Simulation summary

Co4Al3SiGe4 (space group I-42m) was studied in PET-OMat-S (machine-learned potential), where its E_form equals -0.3 eV atom⁻¹.

Within DFT-r2SCAN, a neutral molybdenum antisite on the germanium site (next to 2 Ge, 1 Mo and 5 Pd) in MoPd2Ge3 (space group Pmc21) (calculated in a cell of 24 atoms) is found to have a density of electronic states g(E) within roughly 0.4 eV on either side of the Fermi level of 0.353 states/eV per atom.

Se substituting for P in Al6PAsSb4 (space group P1) (1 in 4) was studied in DFT-HSE06, where its calculated energy gap between occupied and unoccupied states equals 0.000 eV.

La2Rh4GaSn3 (space group C222) was studied in r2SCAN+SOC, where its density of electronic states g(E) within roughly 0.4 eV on either side of the Fermi level equals 0.667 states/eV per atom.

Within DFT-r2SCAN, an iron-on-indium substitution (site 2 of 2) in Y9In3N2 (space group P-3m1) (substituted fraction x = 1/6) is found to have a cell parameter a of 6.828 Å, a length of lattice vector c of 8.385 Å, an average of the 12 shortest interatomic distances from the doping site of 3.391 Å and a relative change in volume per atom of -0.501 %.

Within DFT-PBEsol, MnCu3In4 (space group I4/mmm) is found to have a density of electronic states g(E) within roughly 0.4 eV on either side of the Fermi level of 0.329 states/eV per atom, a spin polarization near EF of -7.74 %, an ω_max(Γ) of the simulation cell of 216.2 1/cm and a maximum local spin moment of 2.829 Bohr magnetons.

Ni8Cu (space group I4/mmm) was studied in DFT (LDA), where its density of electronic states g(E) within roughly 0.4 eV on either side of the Fermi level equals 1.628 states/eV per atom, its spin polarization near EF equals -52.37 % and its maximum local spin moment equals 0.564 Bohr magnetons.

An arsenic-on-sulfur substitution (next to 5 Pb and 1 Sn) in Pb3Sn2S3Te2 (space group Cm) (substituted fraction x = 1/9) was studied in r2SCAN+rVV10 (remark: doubtful), where its energy of substitution equals 1.4 eV.

Ag5Ga4 (space group I4/mmm) was studied in DFT-r2SCAN, where its average volume per atom equals 17 Å³/atom.

Within DFT-PBEsol, Sc2ZrNiCu2Al3 (space group Amm2) (remark: doubtful) is found to have a Voigt–Reuss–Hill shear modulus of 56.63 GPa, an aggregate Young's modulus Y (VRH) of 146.6 GPa, a Poisson's ratio νH in the Hill approximation of 0.294, a speed of sound (longitudinal, polycrystalline) of 6.122 km/s, an aggregate shear-wave velocity VS of 3.307 km/s and a θD^el of 436.5 K.

Within MS0, the (100) YbNi2B2C surface (space group I4/mmm) (slab thickness = 3.5 Å) is found to have a vacuum work function of 3.9 eV.

Mg2AgGaS4 (space group I-42m) was studied in DFT-PBEsol (remark: doubtful), where its hole eff. mass (directional harmonic avg.) equals 2.033 m_e.

A nickel-on-zinc substitution in Ag5ZnSb (space group P4/mmm) (substituted fraction x = 1/4) was studied in r2SCAN+rVV10, where its density of electronic states g(E) within roughly 0.4 eV on either side of the Fermi level equals 0.388 states/eV per atom.

SrAu2Sn2 (space group P21/m) was studied in DFT-PBEsol, where its E_form equals -0.6 eV atom⁻¹.

A copper-on-magnesium substitution (site 3 of 3) in Ca2Mg9La (space group C2/m) (substituted fraction x = 1/27) was studied in MACE-MPA-0 (machine-learned potential), where its energy of substitution equals 0.1 eV.

Within OFR2, P-Ti3AlC is found to have a density of electronic states g(E) within roughly 0.4 eV on either side of the Fermi level of 0.676 states/eV per atom.

Within DFT-PBEsol, a film with its surfaces parallel to the (100) planes of SrInP (thickness ≈ 7 Å, indices referred to the ordered cell, Ba substituted for the outermost Sr) is found to have an average nearest-neighbor distance ⟨dNN⟩ of 2.641 Å, a vertical height h between the lowest and highest atoms of 5.848 Å and a nearest-neighbor distance between a substituted site and the rest of the film of 2.883 Å.

Ta3Ir5 (space group Pbam) was studied in SevenNet-0 (machine-learned potential), where its E_form equals -0.7 eV atom⁻¹.

Within DFT-HSE06, the (0001) YBiO3 surface (space group R-3) (slab thickness = 19.7 Å) is found to have a specific surface energy of 1.1 J/m2.

the (10-10) Al2O3 surface (space group P63/mmc) (slab thickness = 10.5 Å) was studied in EV93, where its electron affinity χ equals 2.8 eV. In experiments on Al2O3 (phase not stated), the electron affinity is 1.35 eV.

Within DFT-PBEsol, the (010) surface of Ru3Pt2Ni (space group Cm) (6.8 Å film) is found to have an average nearest-neighbor distance ⟨dNN⟩ of 2.534 Å, a z_max − z_min of the slab's atomic positions of 5.412 Å and a minimum atomic pair distance r_min of 2.429 Å.

the (010) MgZnSe2 surface (space group Pna21) (slab thickness = 8.2 Å) was studied in DFT-r2SCAN, where its ionization potential equals 6.4 eV.

Ta8Ni3Pt (space group P422) was studied in DFT-r2SCAN, where its theoretical density equals 15.74 g/cm3, its average nearest-neighbor distance ⟨dNN⟩ equals 2.556 Å, its cell parameter a equals 6.250 Å, its length of lattice vector c equals 4.911 Å, its mean nearest-neighbour (NN) distance of nickel for a coordination number of 10 equals 2.603 Å and its mean nearest-neighbour (NN) distance of platinum for a coordination number of 10 equals 2.656 Å.

Within rev-vdW-DF2, Sr2AuN (space group R-3m) is found to have an average volume per atom of 24 Å³/atom. When Sr2AuN (Cmcm) is measured, the volume is 23.61 Å³/atom (diffraction).

Within WC, a cadmium-on-titanium substitution in rhombohedral BaTiO3 (space group R3m) (substituted fraction x = 1/7) is found to have a net spin magnetic moment per cell of 1.995 Bohr magnetons and a maximum local spin moment of 0.138 Bohr magnetons.

Within HSE03, the (10-10) ScCo2 surface (space group P63/mmc) (slab thickness = 12.4 Å) is found to have a vacuum work function of 3.5 eV.

Within DFT-PBEsol, Fe substituting for Co (4-fold site) in Hf2Co12Si7 (space group P-6) (1 in 24) is found to have a net spin magnetic moment per cell of 0.995 Bohr magnetons and a maximum local spin moment of 0.088 Bohr magnetons.

Within DFT-PBEsol, a scandium-on-calcium substitution (9-fold site) in Ca3Ni2Ga3 (space group P21/m) (substituted fraction x = 1/12) is found to have a density of electronic states g(E) within roughly 0.4 eV on either side of the Fermi level of 0.661 states/eV per atom.

Within DFT-HSE06, the (110) AgCu2Al surface (space group P4mm) (slab thickness = 8.7 Å) (remark: doubtful: it includes the strain energy of another functional's geometry) is found to have a specific surface energy of 1.1 J/m2.

A neutral zinc antisite on the indium site in YInZnS3 (space group Cmcm) (calculated in a cell of 36 atoms) was studied in DFT-r2SCAN, where its net spin magnetic moment per cell equals 1 Bohr magnetons and its maximum local spin moment equals 0.447 Bohr magnetons.

Within DFT-HSE06, TaSi2 (space group I4/mmm) is found to have an average volume per atom of 14 Å³/atom. Measurements on TaSi2 (P6422) find a volume of 14.47 Å³/atom (diffraction).

Mg4CuIn (space group C2/c) was studied in DFT-PBEsol (remark: without LO-TO splitting), where its highest optical phonon frequency at Γ equals 283 1/cm.